Calculated properties

Fe-Co-Ga compound FeCo₃Ga (R3m, rhombohedral) / DFT (r2SCAN) / cell volume per atom 12 Å³ per atom
lutetium hafnium oxide (Lu₂Hf₅O₁₃) (P1, triclinic) / hybrid DFT (HSE06) / cell volume per atom 12 Å³ per atom
WOI₃ (P4₂/mnm, tetragonal) / r²SCAN+U+rVV10 / cell volume per atom 30 Å³ per atom
thallium copper bromide (Tl₅Cu₃Br₉) (Cm, monoclinic) / r²SCAN+rVV10 / cell volume per atom 29 Å³ per atom
RbBeVS4 (I-4) / r²SCAN+rVV10 / cell volume per atom 24 Å³ per atom
Yb-Pt-In compound YbPtIn (Pnma, orthorhombic) / DFT (r2SCAN) / cell volume per atom 22 Å³ per atom
Ti-Ta-Tc compound Ti₂TaTc₂ (I4mm, tetragonal) / r²SCAN+rVV10 / cell volume per atom 15 Å³ per atom
calcium molybdenum nitride (CaMoN₂) (P6̄m2, hexagonal), ISPIN = 1 / DFT (r2SCAN) / cell volume per atom 11 Å³ per atom
Li₂MgGeS₄ (Pc, monoclinic) / DFT (r2SCAN) / cell volume per atom 21 Å³ per atom
Co₂FeO₄ (iron cobaltite) (Imma, orthorhombic) / r²SCAN+U / cell volume per atom 10 Å³ per atom
Cs2Ba(O2)2 (Fddd) / DFT (r2SCAN) / cell volume per atom 26 Å³ per atom
rubidium thulium fluoride (Rb₃TmF₆) (Fm3̄m, cubic) / DFT (r2SCAN) / cell volume per atom 21 Å³ per atom
hafnium niobium nickel silicide (HfNbNi₄Si₄) (P4/mmm, tetragonal) / DFT (r2SCAN) / cell volume per atom 13 Å³ per atom
cesium iron arsenide (CsFe₂As₂) (I4/mmm, tetragonal), ISPIN = 1 / r²SCAN+rVV10 / cell volume per atom 21 Å³ per atom
thallium manganese fluoride (Tl₇Mn₂F₁₁) (C2/m, monoclinic) / r²SCAN+U / cell volume per atom 18 Å³ per atom
PtPoO₄ (P2₁/c, monoclinic) / r²SCAN+rVV10 / cell volume per atom 13 Å³ per atom
LuOF (lutetium oxyfluoride) (P2₁/c, monoclinic) / DFT (r2SCAN) / cell volume per atom 13 Å³ per atom
Pd-Pb compound PdPb₃ (Cmce, orthorhombic) / DFT (r2SCAN) / cell volume per atom 26 Å³ per atom
LiMoF4 (P21/c) / r²SCAN+U / cell volume per atom 12 Å³ per atom
MnCl (manganese monochloride) (R3̄m, rhombohedral) / r²SCAN+U+rVV10 / cell volume per atom 22 Å³ per atom
InAlSb2 (R3m) / DFT (r2SCAN) / cell volume per atom 32 Å³ per atom
titanium molybdenum telluride (TiMoTe₄) (Pmma, orthorhombic) / r²SCAN+rVV10 / cell volume per atom 26 Å³ per atom
zinc indium sulfide (Zn₃In₂S₆) (P3m1, trigonal) / DFT (PBE) / cell volume per atom 22 Å³ per atom [lab value: volume = 22.29 Å³/atom (diffraction)]
W-Co-Be compound W₂CoBe₂ (Immm, orthorhombic) / DFT (r2SCAN) / cell volume per atom 11 Å³ per atom